Simulation summary

compound; space group; case; theory; remark; result; observed
HfZrTa3NbC6; Cm; ε = +2.25% along [001], all other strain components zero; DFT (r2SCAN); -; "electronic DOS in a window of about ±0.4 eV centered on the Fermi energy 0.293 states/eV per atom; total energy per atom referenced to zero strain 9.874 meV per atom; σ_uniaxial (tensile > 0) 11.95 GPa"; -
SnSiO4; Cmmm; -; MS2; -; average volume per atom 10 Å³/atom; -
Ti3Sn; Pm-3m; [001] axis strained uniaxially by -1.5%; SevenNet-l3i5 (machine-learned potential); without LO-TO splitting; highest Γ-point phonon frequency 190 cm-1; -
Nb6AlSiC4; P-6m2; shear strain of +3% between the [11-20] and [1-100] directions; PET-MAD-S 1.6 (machine-learned potential); -; "total energy per atom referenced to zero strain 3.647 meV per atom; shear stress 3.007 GPa"; -
Ru2CuAl6; C2/m; shear strain of +3% between the [010] and [100] directions; DFT (r2SCAN); -; "mean distance to the closest neighbouring atom 2.549 Å; minimum distance from Al to its nearest neighbors 2.522 Å; distance from Al to its farthest first-shell neighbor 3.179 Å"; -
Ni4AlSi; P-6m2; -; DFT (PBEsol); -; formation energy from the elements -0.5 eV atom⁻¹; -
wurtzite SiC; -; (10-10)-plane biaxial strain: +0.8%; DFT (PBE); -; theoretical min. direct gap 3.930 eV; unstrained SiC (3C, F-43m): smallest direct gap 5.8 eV (X5v-X1c critical point transition, assigned with band calculation, reflectivity)
Ag2BrI; R3m; -; GFN1-xTB (tight binding); -; average volume per atom 34 Å³/atom; -
MnCo2; P-3m1; P = 2.5 GPa; MEAM (force field); -; average volume per atom 11 Å³/atom; -
Na4SiCS6; C2; -; DFT (PBE); -; average electron effective mass 1.06 m0; -
Al2SeS; P-6m2; -; DFT-LDA; -; average volume per atom 22 Å³/atom; -
AlSb; R-3m; -; DFT (r2SCAN); -; "electronic DOS in a window of about ±0.2 eV centered on the Fermi energy 0.500 states/eV per atom; mean Fermi speed 14.10 10⁵ m/s"; -
W2MoN3; P-6m2; -; DFT-LDA; -; electronic DOS in a window of about ±0.2 eV centered on the Fermi energy 0.514 states/eV per atom; -
HfWO5; Pm; (100)-plane biaxial strain: -0.75%; DFT (PBE); -; "total energy per atom referenced to zero strain 1.280 meV per atom; average in-plane stress (σxx + σyy)/2 (tensile > 0) -1.686 GPa"; -
TiSnTaS6; -; two-dimensional (2D) nanosheet; DFT (PBEsol); doubtful; work function φ 5.6 eV; -
WSeTe; -; two-dimensional (2D) nanosheet; DFT (PBEsol); -; mean 2D Young's modulus 111.7 N/m; -
PdNi5; P-6m2; -; revPBE; -; "electronic DOS in a window of about ±0.2 eV centered on the Fermi energy 2.068 states/eV per atom; spin polarization near EF -82.39 %; highest spin magnetic moment among all atomic sites 0.730 μ_B"; -
PtNi3Si4; Pm; (001)-plane biaxial strain: -2.4%; DFT (PBEsol); -; "electronic DOS in a window of about ±0.4 eV centered on the Fermi energy 0.301 states/eV per atom; total energy per atom referenced to zero strain 14.62 meV per atom; average in-plane stress (σxx + σyy)/2 (tensile > 0) -7.695 GPa"; -
Se2MoO9; P-3m1; -; BLYP; doubtful; electronic DOS in a window of about ±0.4 eV centered on the Fermi energy 0.683 states/eV per atom; -
Sn2Si3GeP8; Pm; -; DFT (r2SCAN); -; "mass density 3.362 g/cm^3; mean distance to the closest neighbouring atom 2.299 Å; lattice constant a 9.799 Å; unit cell dimension b 3.714 Å; length of lattice vector c 9.849 Å; β (conventional cell) 117.8 degrees"; -
Si5GeN8; Cc; -; DFT (r2SCAN); -; average electron effective mass 0.50 m0; -
WSe2; -; two-dimensional (2D) nanosheet, both in-plane lattice constants changed by +2.4%; DFT (PBE); -; "mean distance to the closest neighbouring atom 2.571 Å; vertical height h between the lowest and highest atoms 3.730 Å; minimum distance from W to its nearest neighbors 2.536 Å; distance from W to its farthest first-shell neighbor 2.853 Å"; -
ScTaC2; R-3m; -; revPBE; -; average volume per atom 12 Å³/atom; -
HfTiSn2O8; P3m1; ε = +1.5% along [0001], all other strain components zero; DFT (PBEsol); doubtful; average electron effective mass 5.60 m0; -
Ga4N3P; P3m1; -; DFT (PBEsol); -; formation energy from the elements -0.3 eV atom⁻¹; -
TiZr2S6; -; sheet; HSE03; -; ionization energy 6.6 eV; -
Ga4TeSe2S; P3m1; -; vdW-DF-cx; -; mh* (harmonic average over directions) 0.260 m0; -
WTiV2O8; Pm; -; DFT (r2SCAN); -; total magnetic moment per atom 0.3 μ_B/atom; -
Au2PbPSb; Amm2; [010] axis strained uniaxially by +2.4%; DFT (r2SCAN); -; electronic DOS in a window of about ±0.2 eV centered on the Fermi energy 0.351 states/eV per atom; -
ScInN2; P-6m2; -; PET-OMat-S (machine-learned potential); -; "shear modulus (VRH average) 62.29 GPa; modulus of elasticity (Hill average) 163.7 GPa; C11 219.0 GPa; C12 141.9 GPa; C13 95.85 GPa; C33 220.2 GPa"; -
cubic ReO3; Pm-3m; -; DFT (PBEsol); -; bulk modulus 259 GPa; bulk modulus 211 GPa (from measured elastic constants)
Hf6AlSiC4; P-6m2; -; PET-MAD-S 1.6 (machine-learned potential); -; "shear modulus (VRH average) 115.0 GPa; modulus of elasticity (Hill average) 277.8 GPa; C11 315.8 GPa; C12 83.10 GPa; C13 93.98 GPa; C33 254.8 GPa"; -